Calculated properties

formula, symmetry, system, theory, result, experiment
PtPdSn2, "P-3m1, #164", -, optB86b-vdW, average volume per atom 20.3 Å³/atom, -
ordered In0.5GaAl0.5Se3, "R3, #146", -3% uniaxial strain along [0001], PBEsol, energy relative to the unstrained structure 6.010 meV atom⁻¹; σ_uniaxial (tensile > 0) -2.813 GPa, -
Si2Bi3PO14, "P1, #1", -, PBEsol, ΔH_f -1.53 eV/atom, -
PbSrRu2O6, "Imm2, #44", -, PBE, electronic density of states near the Fermi level (within about 0.2 eV) 0.415 states/eV per atom; near-E_F spin polarization -38.97 %; largest local spin magnetic moment μ_spin 1.009 μB, -
ordered ZnSe0.5Te0.5, "R-3m, #166", -, PBE, average volume per atom 21.5 Å³/atom, -
W, Im-3m, -, PBE, average volume per atom 16.1 Å³/atom, volume 15.85 Å³/atom (diffraction)
Hf3SSe5, "R3, #146", -, SCAN, electron band mass 0.50 m0, -
CoSb6Te2, P-62m, at 3 GPa, LDA, calculated bandgap 0.00 eV, -
Cs2Pd2PtS4, "Fmmm, #69", -, PBE, m_h* (harmonic average over directions) 3.591 m0, -
hexagonal WC, P-6m2, -, MACE-MPA-0 (machine-learned potential), average volume per atom 10.2 Å³/atom, volume 10.38 Å³/atom (diffraction)
D023 titanium trialuminide, -, -, PBEsol, electronic density of states near the Fermi level (within about 0.2 eV) 0.346 states/eV per atom, -
Co2PtSi6, P-3m1, -, PBE, electronic density of states near the Fermi level (within about 0.2 eV) 0.249 states/eV per atom, -
Lu2MnAg5B2, P4/mbm, -, PBE, largest local spin magnetic moment μ_spin 3.840 μB, -
AlGaNAs, "P3m1, #156", -, PBE, ΔH_f -0.27 eV/atom, -
Mn3TeO6 (manganese orthotellurate), "R-3, #148", -0.5% uniaxial strain along [11-20], MACE-MPA-0 (machine-learned potential), energy relative to the unstrained structure 0.136 meV atom⁻¹; σ_uniaxial (tensile > 0) -0.683 GPa, -
MnFeNi6, "Pmm2, #25", -, revPBE, calculated bandgap 0.00 eV, -
ordered In0.5GaAl0.5O3, "R3, #146", +3% uniaxial strain along [0001], LDA, calculated bandgap 2.44 eV, -
ordered Ti0.25Zr0.75O2, "C222, #21", -, PBE, calculated density 4.496 g/cm³; mean NN distance 2.025 Å; unit-cell parameter a 5.610 Å; length of lattice vector b 10.54 Å; c 5.618 Å; average Ti-site bond length (6 nearest neighbors) 1.997 Å, -
CoNi3Si8, "Cmmm, #65", +3% uniaxial strain along [010], GFN1-xTB (tight binding), average volume per atom 14.6 Å³/atom, -
RuIrPtNi, "Pmmm, #47", -, vdW-DF-cx, electronic density of states near the Fermi level (within about 0.2 eV) 1.647 states/eV per atom; average Fermi velocity 2.888 10⁵ m/s, -
GeSiCSn, "P3m1, #156", -, rev-vdW-DF2, average volume per atom 18.8 Å³/atom, -
Sr3Ti2SnO9, "P4/mmm, #123", +1.5% biaxial strain in the (001) plane, PBE, electron band mass 0.67 m0, -
ordered Cd0.5Hg0.5Br2, "P-4m2, #115", -0.75% biaxial strain in the (001) plane, HSE06@PBE, calculated E_g^dir 2.800 eV, -
NaBiSe2, Fd-3m, -, PBE, electron band mass 0.24 m0, -